We ran CHGNet 0.3.0+D3(BJ) (machine-learned potential) on stibnite-type Bi2S3 (-1% strain applied along the [001] axis) and found that its V/N is 23.1 Å³ per atom. As measured, unstrained Bi2S3 (Pnma) has a volume of 25.35 Å³/atom (diffraction).
We ran PET-OMat-S (machine-learned potential) on LaPt4NiGa2 (R-3m) and found that its K_0 is 131 GPa.
When Ga4NAs3 (Cm, No. 8) (external pressure of 2.5 GPa) is calculated with MS0, the calculated band gap is 0.00 eV.
When Ag2CuSn (Fm-3m, No. 225) is calculated with DFT-LDA (remark: without LO-TO splitting), the highest Γ-point phonon frequency is 153 cm^-1.
When beta-MoNi4 is calculated with PET-OMat-S (machine-learned potential), the V/N is 11.6 Å³ per atom. When it is measured, the volume is 11.66 Å³/atom (diffraction).
We ran HSE06@PBE on Mg4S2SeTe (P3m1, No. 156) (ε_biax = +1% in the (0001) plane) and found that its calculated band gap is 2.31 eV.
When TiSn3S6Se2 (C2, No. 5) (ε_biax = +0.8% in the (100) plane) is calculated with rev-vdW-DF2, the calculated band gap is 0.18 eV.
We ran r2SCAN meta-GGA on YHfPt2 (P4/mmm) and found that its elastic constant C13 is 113.5 GPa, its elastic constant C33 is 217.6 GPa, its elastic constant C44 is 28.48 GPa, its Poisson's ratio (Voigt–Reuss–Hill average) is 0.376, its aggregate compressional wave velocity V_P is 3.774 km s⁻¹ and its speed of sound (shear waves, polycrystal) is 1.683 km s⁻¹.
We ran r2SCAN+D3(BJ) on S (C2/c, No. 15) and found that its electron band mass is 1.38 m₀.
We ran rSCAN on CaCrF6 (R-3m, No. 166) and found that its calculated band gap is 0.00 eV.
We ran DFT (PBEsol) on Co5NiSe8 (F-43m, No. 216) (at the lattice parameters of Co5NiS8) and found that its density of states within about 0.4 eV of the Fermi energy is 0.405 states/eV per atom.
We ran rev-vdW-DF2 on TaW2S2Se4 (P3m1, No. 156) and found that its enthalpy of formation is -0.58 eV per atom.
We ran DFT (PBEsol) on CaAuZn3 (I4mm, No. 107) and found that its calculated band gap is 0.00 eV.
When K3SbO4 (P-43n, No. 218) is calculated with HSE06 hybrid DFT, the calculated band gap is 4.41 eV.
We ran optB88-vdW on Ca3Au2Zn2Sb4 (P-3m1) (+2.4% biaxial strain in the (0001) plane) and found that its calculated band gap is 0.00 eV.
When MgHf3Pt2 (P4/mmm, No. 123) is calculated with optB88-vdW, the enthalpy of formation is -0.63 eV per atom.
We ran HISS on BaAuCu2 (R-3m, No. 166) and found that its V/N is 23.8 Å³ per atom.
When Hf3TiFe8 (R3m, No. 160) is calculated with DFT (PBEsol) (remark: doubtful), the V/N is 13.3 Å³ per atom.
When Ti3SbTe6 (R-3, No. 148) is calculated with PET-OMat-S (machine-learned potential), the enthalpy of formation is -0.53 eV per atom.
We ran MS0 on Pd3NiAu2 (P4/mmm) and found that its density of states within about 0.2 eV of the Fermi energy is 0.614 states/eV per atom, its spin polarization near the Fermi level is -44.58 % and its largest on-site spin moment is 1.206 μB.
We ran DFT (PBEsol) on La2MnZnAs2S2 (P-4m2, No. 115) and found that its density is 5.783 g/cm^3, its mean NN distance is 2.657 Å, its a-axis length is 4.433 Å, its c is 8.943 Å and its ⟨d_NN⟩ (S site, 4-fold coordination) is 2.740 Å.
When CaYPd4Si2P2 (P4mm, No. 99) is calculated with SG4, the V/N is 16.3 Å³ per atom.
We ran DFT (PBEsol) on MgSnO3 (P4mm) and found that its electron band mass is 0.21 m₀.
We ran DFT (PBEsol) on In2AlBSb4 (Amm2) and found that its optical reflectance for 589 nm light is 42.54 %, its refractive index at a wavelength of 589 nm is 4.326, its imaginary part of the refractive index at 589 nm is 1.323, its refractive index at a wavelength of 193 nm is 0.775 and its imaginary part of the refractive index at 193 nm is 2.213.